- monoclinic InGaScAlO₆ (Cm, monoclinic), +2.4% equibiaxial strain in (001): BLYP cell volume per atom 13 A^3/atom
- monoclinic ordered MoS₀.₇₅Te₁.₂₅ (Pm, monoclinic), under biaxial strain of +3% in the (001) plane, other dimensions fixed: PBE+D3(BJ) average in-plane normal stress (+ tensile, − compressive) 5.153 GPa
- trigonal Ga₂BiI (P3m1, trigonal): rVV10 density 5.365 g/cc, average nearest-neighbor distance 2.816 Å, a 4.385 Å, c-axis lattice parameter 35.34 Å, mean bond length between the Bi site and its 3 nearest neighbours 2.771 Å
- orthorhombic CrFeNi₂ (Pmmm, orthorhombic): SevenNet-l3i5 (machine-learned potential) shear modulus (VRH average) 86.54 GPa, VRH Young's modulus 229.6 GPa
- monoclinic InGaO₃ (C2/m, monoclinic): r2SCAN cell volume per atom 12 A^3/atom; vs observed: InGaO3 (P63/mmc): volume 11.42 Å³/atom (diffraction)
- trigonal ordered GaTe₀.₂₅Se₀.₇₅ (P3m1, trigonal), under biaxial strain of +2.4% in the (0001) plane, other dimensions fixed: HSE06@PBE calculated band gap Eg 0.5 eV
- CsLaNb2O7 (P4/mmm), -2% uniaxial strain along [100]: PBE cell volume per atom 16 A^3/atom; vs observed: unstrained CsLaNb2O7 (P4/mmm): volume 15.49 Å³/atom (296 K, diffraction)
- trigonal In₂GaSbN₄ (P3m1, trigonal): MACE-MPA-0 (machine-learned potential) (remark: without LO-TO splitting) highest Γ-point phonon frequency 601 cm-1